compound  symmetry  case  functional  remark  result  experiment
chalcopyrite AgAlS2  -  -  vdW-DF-cx  -  formation energy -0.77 eV/atom  -
EuZnGeS4  Fddd  -  r²SCAN+D3  -  lattice constant a 12.118 Å; lattice constant b 20.270 Å; lattice constant c 20.307 Å  a = 12.234, b = 20.398, c = 20.682 Å (296 K, diffraction, on the paper's own axes)
jadarite NaLiHSiB3O8  -  -  MS2  -  isotropic shear modulus 37.9 GPa; isotropic Young's modulus 93.4 GPa; isotropic Poisson's ratio 0.232; elastic constant C11 126 GPa; elastic constant C12 30.0 GPa; elastic constant C13 11.3 GPa  -
CeWO4Cl  Pc, #7  -  r²SCAN+rVV10, corrected for spin-orbit coupling  -  formation energy -2.87 eV/atom  -
wurtzite MgTe  -  on the r2SCAN+rVV10 structure  G0W0 from r²SCAN, plus r²SCAN's shift by spin-orbit coupling  -  calculated band gap 3.88 eV  band gap 3.49 eV (β, wurtzite, direct)
alpha-Rh2O3  -  -  MS2  -  lattice constant a 5.130 Å; lattice constant c 13.909 Å  a = 5.108, c = 13.81 Å (powder)
NaCl-type NaH  -  -  optB88-vdW  -  formation energy -0.31 eV/atom  formation enthalpy -56.3 kJ/mol (at 298 K, from a table of selected values)
AlAs  -  on the r2SCAN structure  AFQMC  in a supercell of 8 atoms, carried to the infinite crystal by the RPA  volume 22.9 Å³/atom  volume 22.67 Å³/atom (diffraction)